[r2SCAN] tetragonal WRb2ClBr5 (space group I4mm, tetragonal), V(W)⁰, 36-atom cell (remark: doubtful: a missing or small moment may come from starting with too little spin, or none): density of electronic states g(E) within roughly 0.4 eV on either side of the Fermi level = 0.616 states/eV per atom
[r2SCAN] tetragonal Ag2YbSi2 (space group I4/mmm, tetragonal), Li(Ag), 1 in 10: length of lattice vector a = 4.146 angstrom, length of lattice vector c = 10.70 angstrom, avg. dopant–NN distance (4 neighbors) = 2.575 angstrom, volume change per atom = -0.692 %
[r2SCAN+D3(BJ)-ATM] LaTiAlGe2 (space group I-4m2), V substituting for Ti, 1 in 5: density of electronic states g(E) within roughly 0.4 eV on either side of the Fermi level = 0.648 states/eV per atom, spin polarization ratio near the Fermi energy = 1.80 %, total spin magnetic moment of the cell = 1.808 μB, largest local spin magnetic moment μ_spin = 2.294 μB
[HSE06] tetragonal copper zinc tin sulfide (space group I-42m, tetragonal), Cr(Cu), 1 in 8: computed widest gap in the density of states around EF = 0.329 eV, computed E_gap (HOMO-LUMO) = 0.329 eV, total spin magnetic moment of the cell = 5 μB, largest local spin magnetic moment μ_spin = 3.899 μB
[r2SCAN] TaSnPt2Se8 (space group Pm) (remark: doubtful: it includes the strain energy of another functional's geometry): formation enthalpy = -0.5 eV/atom
[PBEsol] Rh3CrAs4 (space group Pm): total magnetic moment per atom = 0.2 μB per atom
[HSE06] tetragonal Ag3ScCa2 (space group P4/mmm, tetragonal), V(Ca)⁰, 24-atom cell, from the pure elements (remark: doubtful: it includes the strain energy of another functional's geometry): formation energy E_f = 1.5 eV
[r2SCAN+SOC] tetragonal Ir2TaZr (space group P4/mmm, tetragonal), Ir(Zr)⁰, 32-atom cell, from the pure elements (remark: doubtful: it includes the strain energy of another functional's geometry): formation energy E_f = 0.5 eV
[optB88-vdW] tetragonal In3Pd4Mg (space group I4/mmm, tetragonal), Pd(Mg)⁰, 32-atom cell, from the pure elements (remark: doubtful: it includes the strain energy of another functional's geometry): formation energy E_f = 0.8 eV
[rVV10] Bi2Sb2STe5 (space group P2/m), sheet, 1 layer: average electron effective mass = 0.10 mₑ
[HSE06+D3(BJ)] Ga3Bi2SbSe6Te3 (space group P31m) (remark: doubtful: it includes the strain energy of another functional's geometry): GaSbSe2Te–GaBiSe2Te mixing energy (P3m1 endmembers as reference) = -0.276 meV atom⁻¹
[LDA] orthorhombic AuAg3K4C8 (space group Fmmm, orthorhombic): computed VBM–CBM gap = 2.6 eV
[r2SCAN+SOC] rhombohedral ordered InTe0.4Se0.2S0.4 (space group R-3m, rhombohedral), (11-20) surface plane, 8.3 Å film (remark: doubtful: it includes the strain energy of another functional's geometry): surface energy σ = 0.2 J/m²
[r2SCAN] orthorhombic VTiZr3N5 (space group Imm2, orthorhombic), (010) surface plane, 6.7 Å film (remark: not the ground state): work function φ = 2.4 eV
[PBEsol] tetragonal CuCo4Ti5 (space group P4/mmm, tetragonal): lowest optical phonon frequency at Γ (imaginary shown as negative) = 60.65 cm-1
[HSE06] trigonal strontium zinc oxide (space group P3121, trigonal), F(O), 1 in 18: substitutional energy = 0.5 eV
[HISS] rhombohedral Cu3Ni3Ti2 (space group R32, rhombohedral), (10-10) surface plane, 5.9 Å film (remark: doubtful: it includes the strain energy of another functional's geometry): surface energy σ = 2.2 J/m²
[PET-OMAD-S (machine-learned potential)] Cs2GeCl4Br2 (space group I4/mmm): lowest optical phonon frequency at Γ (imaginary shown as negative) = 41.39 cm-1
[r2SCAN] 2H-gallium(III) phosphide, Fe(Ga), 1 in 18: computed widest gap in the density of states around EF = 0.664 eV, computed E_gap (HOMO-LUMO) = 0.381 eV [observed: GaP (P63mc): band gap = 2.19 eV (nanostructure, film, 10 K, photoluminescence excitation)]
[rVV10] tetragonal Ir5Ta4 (space group I4/mmm, tetragonal) (remark: doubtful: it includes the strain energy of another functional's geometry): formation enthalpy = -0.5 eV/atom
[r2SCAN+SOC] hexagonal ZnTi4GeC2 (space group P-6m2, hexagonal), N(C), 1 in 8 (remark: doubtful: it includes the strain energy of another functional's geometry): substitutional energy = -1.9 eV
[HSE06] InAg5Sr, (100) slab, about 7 Å thick, with Au for the outermost Ag: computed VBM–CBM gap = 0.0 eV
[HSE06] trigonal CdBeSSe (space group P3m1, trigonal), (11-20) surface plane, 17.1 Å film: CBM depth below vacuum = 3.2 eV
[PBEsol] monoclinic Ga4Pd8Y (space group C2/m, monoclinic), V(Pd)⁰ (14-fold site), 26-atom cell: density of electronic states g(E) within roughly 0.4 eV on either side of the Fermi level = 0.419 states/eV per atom